We ran DFT (LDA) on the (100) surface of In4GaAs2Bi3 (I-4m2) (4.6 Å film) (remark: doubtful: the gap is so narrow that the bands may be crossed or inverted) and found that its computed smallest direct gap is 0.112 eV. When the (100) surface plane of NbAs (I41md) (3.4 Å film) is calculated with DFT-PBE, the work function is 4.9 eV. We ran HSE06@PBE on a 2D form of WMoSe4 and found that its electron affinity is 3.3 eV. We ran HSE03 on the (11-20) surface plane of Be3CdS3Se (R3m) (9.0 Å film) and found that its electron affinity is 3.4 eV. We ran HSE06@PBE on a 2D form of brucite MgH2O2 (5 layers) and found that its computed smallest direct gap is 5.017 eV. When the (010) surface plane of PtNiGe2 (Pmc21) (11.9 Å film) is calculated with DFT-PBE, the work function is 4.7 eV. When a 2D form of Hf2TiSnS8 (Cm) (2 layers) is calculated with DFT-r2SCAN (remark: doubtful), the ionization potential is 6.7 eV. We ran DFT-PBE on an arsenic-for-tellurium substitution (As_Te) (next to 6 Sn) in Sn3PbTe4 (Pm-3m) (1 in 16) (remark: doubtful) and found that its substitution energy is 0.7 eV. We ran DFT-PBE on the (111) surface of L12 Fe3Ni (Pm-3m) (4.0 Å film) and found that its work function is 4.6 eV. When a neutral C vacancy (next to 5 Hf and 1 Ti) in TiHf2C2N (I4mm) (30-atom cell, from the pure elements) is calculated with DFT-r2SCAN, the formation energy is 1.7 eV. We ran SCAN on monoclinic Ga2O3 and found that its computed band gap is 2.5 eV. Experimentally, Ga2O3 (C2/m) has a band gap of 4.6 eV (beta, monoclinic, powder, 300 K, diffuse reflectance). When a 2D form of PbFI (under +1.5% of biaxial strain in its plane) is calculated with DFT-PBE, the ionization potential is 6.6 eV. We ran DFT-PBEsol on the (11-20) surface plane of In4AlAs5 (R3m) (4.2 Å film) and found that its computed smallest direct gap is 1.699 eV. When the (010) surface plane of TiTaSi2 (P-6m2) (7.3 Å film) is calculated with vdW-DF-cx, the density of states within about 0.2 eV of the Fermi level is 0.777 states/eV per atom. When the (010) surface plane of In2GaAl2P5 (Cm) (6.0 Å film) is calculated with DFT-PBEsol, the electron affinity is 4.8 eV. When a 2D form of Ga2TeSe (P-3m1) (2 layers) is calculated with HSE06@PBE, the electron affinity is 3.6 eV. We ran r2SCAN+rVV10 on a tellurium-for-bismuth substitution (Te_Bi) in Li6SbBi (R-3m) (under -0.5% of biaxial strain in the (0001) plane ({111} on the underlying cubic axes), 1 in 4) (remark: doubtful: it includes the strain energy of another functional's geometry) and found that its substitution energy is -0.3 eV. We ran DFT-r2SCAN on the (010) surface of Al2In2BP5 (Cm) (7.7 Å film) and found that its surface energy is 0.7 J/m². When the (11-20) surface plane of TiS (P-6m2) (6.4 Å film) is calculated with DFT (LDA), the computed band gap is 0.0 eV. When 3R-MoS2 is calculated with DFT-PBEsol, the hole mass (harmonic mean over directions) is 0.740 m_e. Measurements on MoS2 (2H, P63/mmc) find a hole mass of 0.8 m_e (in the basal plane, 20 K, ARPES). We ran DFT-PBE on an aluminum-for-magnesium substitution (Al_Mg) (next to 1 S and 3 Se) in Mg3SSe2 (Imm2) (1 in 15) and found that its computed widest gap near the Fermi level is 2.578 eV and its computed gap between filled and empty levels is 0.000 eV. We ran DFT-PBEsol on Al3Ga3AsP5 (Cm) (remark: doubtful) and found that its mean electron effective mass is 0.35 electron masses. When a neutral vacancy on the zirconium sublattice (V_Zr) (next to 3 C and 3 N) in HfZr2CN2 (P3m1) (24-atom cell) is calculated with DFT-PBEsol, the density of states within about 0.4 eV of the Fermi level is 0.180 states/eV per atom. We ran DFT-PBE on the (110) surface plane of B2 TiRu (6.5 Å film) and found that its surface energy is 2.6 J/m². We ran DFT-PBEsol on the (110) surface plane of Na2Se3 (Cmc21) (5.8 Å film) and found that its mean distance to the nearest neighbour is 2.614 Å, its distance between the film's outermost nuclei is 4.690 Å and its shortest distance between two atoms is 2.405 Å. When a neutral Zn vacancy in ZnGeP2 (P-4m2) (32-atom cell) is calculated with DFT-r2SCAN, the mean outward shift of the defect site's first shell of neighbours is -0.191 Å and the largest shift of a host atom is 0.220 Å. We ran PBE+D3(BJ) on a sulfur-for-selenium substitution (S_Se) (site 3 of 4) in Bi3Sb3Se4Te5 (P1) (1 in 8) and found that its lattice constant a is 4.203 Å, its lattice constant b is 10.15 Å, its lattice constant c is 11.15 Å, its mean distance from the doped site to its 6 nearest neighbours is 3.020 Å and its change in volume per atom is -0.561 %. We ran DFT (LDA) on the (11-20) surface plane of B4N3P (P3m1) (5.4 Å film) (remark: doubtful: it includes the strain energy of another functional's geometry) and found that its surface energy is 0.2 J/m². We ran SevenNet-0 (machine-learned potential) on MgHfO3 (I4/mcm) and found that its volume is 12 Å³ per atom. When a neutral interstitial copper atom (Cu_i) in InGaAl2N4 (Pm) (32-atom cell) is calculated with DFT-PBEsol, the largest shift of a host atom is 0.186 Å. When a carbon-for-nitrogen substitution (C_N) (site 4 of 4) in MgZnSi2N4 (Pc) (1 in 16) is calculated with DFT-r2SCAN, the net spin moment of the cell is 1 μB and the largest spin moment on one atom is 0.367 μB. We ran PET-OMat-S (machine-learned potential) on FeCo4 (Immm) and found that its bulk modulus is 175 GPa.